Zn2SiO4 phase IV (010), O-terminated, with Zn beneath, from the bulk band edges; DFT (r2SCAN); E_vac − E_VBM 8.0 eV
triclinic NaLiCO3 (001) (P1), Na-terminated, with Na and O beneath, from the bulk band edges; hybrid DFT (HSE06); E_vac − E_VBM 5.7 eV
corundum-type In2O3 (01-12), O-terminated, with In beneath, from the bulk band edges; hybrid DFT (HSE06); E_vac − E_VBM 7.2 eV; vs observed: In2O3 (Ia-3): ionisation energy = 8.15 eV
hexagonal WS2 (0001) (P-6m2), S-terminated, with W beneath, from the bulk band edges; r²SCAN+rVV10; E_vac − E_VBM 5.5 eV; vs observed: WS2 (R3m): ionisation energy = 5.74 eV (film, 1 layer)
ZnS2 (Pa-3), (110) surface, ending in ZnS2 (out of Zn2S2) over S, from the bulk band edges; DFT (r2SCAN); E_vac − E_VBM 5.3 eV
monoclinic USb2O6 (101) (C2/m), terminated by O (out of SbO2), with O, SbO (out of SbO2) and U beneath, from the bulk band edges; hybrid DFT (HSE06); E_vac − E_VBM 6.5 eV
24R-SiC (11-20), SiC-terminated, with SiC beneath, from the bulk band edges; DFT (r2SCAN); E_vac − E_VBM 6.1 eV; vs observed: SiC (cubic, F-43m): ionisation energy = 7 eV (photoemission threshold)
Bi2WO6 (C2/m), (010) surface, ending in Bi2WO6 over Bi2WO6, from the bulk band edges; hybrid DFT (HSE06); E_vac − E_VBM 7.2 eV
trigonal AgZnScF6 (10-12) (P-31c), terminated by 2 F, with 2 F and ZnSc beneath, from the bulk band edges; hybrid DFT (HSE06); E_vac − E_VBM 8.1 eV
monoclinic HgZn2Te3 (101) (Cc), Te-terminated, with HgZn2Te beneath, from the bulk band edges; hybrid DFT (HSE06); E_vac − E_VBM 5.5 eV
orthorhombic Li3TaO4 (230) (Pmn21), terminated by LiO (out of Li3TaO4), with Li2TaO3 (out of Li3TaO4) and Li3TaO4 beneath, from the bulk band edges; hybrid DFT (HSE06); E_vac − E_VBM 7.6 eV
orthorhombic BaCu2Ge2O7 (011) (Pnma), terminated by a half-occupied layer of O, with a half-occupied layer of O and Ge beneath, from the bulk band edges; DFT (r2SCAN); E_vac − E_VBM 6.4 eV